First-principles data

PBE0 run on t-Te, at 8 GPa finished: theoretical Eg = 0.00 eV [expt.: Te (P3121) at ambient pressure: band gap = 0.33 eV]
PBE+D3(BJ) run on FeTaP2Br2 in P-6m2 finished: theoretical Eg = 0.00 eV
DFT-LDA run on SnSi5C3Ge3 in Pm finished: theoretical Eg = 0.00 eV
AM05 run on ordered GaAs0.5P0.5 in Cm, +2% uniaxial strain along [001] finished: theoretical Eg = 0.99 eV [expt.: unstrained GaAs0.5P0.5 (alloy, F-43m): band gap = 2.05 eV]
r²SCAN run on intermetallic Au3CuSn4 in P2/m, -1% uniaxial strain along [001] finished: theoretical Eg = 0.00 eV
GW (G₀W₀@LDA) run on 1T-SnSSe, -1.5% biaxial strain in the (0001) plane finished: theoretical Eg = 1.05 eV [expt.: SnSSe (alloy, P-3m1): band gap = 1.59 eV (nanostructure, diffuse reflectance)]
rSCAN run on titanium phosphide (TiP) in P63/mmc finished: theoretical Eg = 0.00 eV
rev-vdW-DF2 run on ScNi6AsP3 in P-6m2 finished: theoretical Eg = 0.00 eV